{"compound": "Ge1 Mg1 O3", "space_group": "Pmma", "method": "PET-OMat-S+D3(BJ) (machine-learned potential)", "bulk elastic modulus [GPa]": 66, "measured": "Ge1 Mg1 O3 (ilmenite structure, R-3): bulk modulus 187 GPa (isothermal, pressure derivative assumed 4, static compression)"}
{"compound": "Ga2 S4 Te1", "space_group": "C2/m", "method": "PET-MAD-S 1.6+D3(BJ) (machine-learned potential)", "cell volume per atom [Å^3/atom]": 23.2}
{"compound": "SrS2O6", "space_group": "R3", "method": "vdW-DF3-opt1", "remark": "doubtful", "directional harmonic mean hole mass ⟨1/mh*⟩⁻¹ [m_0]": 1.910}
{"compound": "Sc2 Se1", "space_group": "P4/nmm", "method": "MACE-MPA-0 (machine-learned potential)", "cell volume per atom [Å^3/atom]": 22.0}
{"compound": "Au1 Ni1 Rh1 Ta1", "space_group": "I-4m2", "method": "DFT-r2SCAN", "lowest optical phonon frequency at Γ (imaginary shown as negative) [cm⁻¹]": 95.39}
{"compound": "Mg2 Pd1 Pt1", "space_group": "P4/mmm", "method": "TM", "cell volume per atom [Å^3/atom]": 15.4}
{"compound": "Nb1 Rh5", "space_group": "Cmmm", "method": "r2SCAN+SOC", "ΔHf [eV atom⁻¹]": -0.37}
{"compound": "La4 O12 Ti3", "space_group": "R-3", "system": "(0001) biaxial strain, ε = +2.25%", "method": "PET-OMAD-S (machine-learned potential)", "remark": "doubtful: the cells may differ in a second way, such as a distortion that only some of them made, so their differences needn't come from the stated change", "cell volume per atom [Å^3/atom]": 12.7, "measured": "unstrained La4 O12 Ti3 (R-3): volume 12.33 Å³/atom (diffraction)"}
{"compound": "Ga2 Ge3 La4 Sn3", "space_group": "C2", "method": "BEEF-vdW", "theoretical Eg [eV]": 0.00}
{"compound": "Ca1 F6 V1 Zn1", "space_group": "P312", "system": "(0001) biaxial strain, ε = +1.2%", "method": "DFT-PBEsol", "magnetization M [μ_B/atom]": 0.33}
{"compound": "Ag1 Al1 Ge1 S3 Se1", "space_group": "P1", "method": "MACE-MPA-0 (machine-learned potential)", "ΔHf [eV atom⁻¹]": -0.54}
{"compound": "Ge2 Si1 Sn1", "space_group": "Fmm2", "method": "GFN1-xTB (tight binding)", "cell volume per atom [Å^3/atom]": 26.7}
{"compound": "Al1 Au1 Ti1", "space_group": "P63/mmc", "method": "DFT-PBEsol", "ΔHf [eV atom⁻¹]": -0.55}
{"compound": "Nb1 Ti1 V4", "space_group": "F-43m", "method": "DFT-PBEsol", "lowest optical phonon frequency at Γ (imaginary shown as negative) [cm⁻¹]": 147.5}
{"compound": "Cd1 Na2 Se2", "space_group": "P3m1", "method": "SOGGA", "ΔHf [eV atom⁻¹]": -0.79}
{"compound": "Hg3 Mg1 S4", "space_group": "P-43m", "method": "HSE12", "theoretical Eg (direct) [eV]": 1.666, "directional harmonic mean hole mass ⟨1/mh*⟩⁻¹ [m_0]": 0.340}
{"compound": "Ca1 Sb1 Sn2", "space_group": "P4/mmm", "system": "-4.5% biaxial strain parallel to (001), zero out-of-plane strain", "method": "DFT-r2SCAN", "remark": "doubtful", "average Fermi velocity [10⁵ m/s]": 8.300, "E(ε) − E(0) [meV/atom]": 47.93}
{"compound": "Hf1 N2 Se1 Zr1", "space_group": "C2/m", "method": "DFT-PBEsol", "one-third of the trace of the high-frequency dielectric tensor": 10.39, "static refractive index n(0) averaged over directions": 3.223}
{"compound": "zircon-type YAsO4", "space_group": "I41/amd", "method": "revTPSS", "remark": "doubtful: it includes the strain energy of another functional's geometry", "ΔHf [eV atom⁻¹]": -2.40}
{"compound": "As4 Ga2 Sr3", "space_group": "C2/m", "method": "PET-OMAD-S (machine-learned potential)", "remark": "without LO-TO splitting", "highest phonon wavenumber at q = 0 (without LO–TO splitting) [cm⁻¹]": 248}
{"compound": "Zn2Pb2AsP2Sb", "space_group": "C2", "method": "DFT-PBEsol", "cell volume per atom [Å^3/atom]": 26.2}
{"compound": "Al1 Cd1 In1 Te4", "space_group": "I-4", "method": "DFT-r2SCAN", "theoretical Eg [eV]": 1.62}
{"compound": "Mg1 O2 Zn1", "space_group": "Pmmn", "system": "(100) biaxial strain, ε = -0.75%", "method": "DFT-PBEsol", "theoretical Eg [eV]": 2.41, "measured": "Mg0.5Zn0.5O (alloy): band gap 4.5 eV (film, metastable solid solution)"}
{"compound": "NaAuTe", "space_group": "F-43m", "method": "DFT-HSE06", "cell volume per atom [Å^3/atom]": 24.9, "measured": "NaAuTe (P63/mmc): volume 25.54 Å³/atom (diffraction)"}
{"compound": "C4 Si3 Ti1", "space_group": "R3m", "method": "GFN1-xTB (tight binding)", "remark": "without LO-TO splitting", "highest phonon wavenumber at q = 0 (without LO–TO splitting) [cm⁻¹]": 791}
{"compound": "Na1 S2 Tl1", "space_group": "P-6m2", "method": "SCAN+rVV10", "cell volume per atom [Å^3/atom]": 25.7}
{"compound": "Al5 As1 N2 P2", "space_group": "I-4m2", "system": "under 1.5 GPa pressure", "method": "DD-PBE0", "theoretical Eg (direct) [eV]": 2.559}
{"compound": "As2 Ba2 Cu1 Ni1", "space_group": "P-6m2", "method": "PBEsol+DMFT", "largest persistent d-electron local moment in the paramagnet [μ_B]": 0.265, "largest instantaneous d-shell moment m_inst [μ_B]": 0.969, "ratio of the quasiparticle effective mass to the band mass": 1.624}
{"compound": "Ca1 Cd3 La2", "space_group": "P4/mmm", "system": "fixed CaLa2Zn3 cell", "method": "DFT-HSE06", "theoretical Eg [eV]": 0.00}
{"compound": "C4 Cd5 Mg3", "space_group": "P-43m", "method": "MACE-MPA-0 (machine-learned potential)", "ΔHf [eV atom⁻¹]": 0.78}
{"compound": "vulcanite CuTe", "space_group": "Pmmn", "method": "rVV10", "lowest optical phonon frequency at Γ (imaginary shown as negative) [cm⁻¹]": 64.19}
{"compound": "As1 Ga2 P1", "space_group": "R-3m", "method": "PET-OMat-S (machine-learned potential)", "ΔHf [eV atom⁻¹]": -0.23}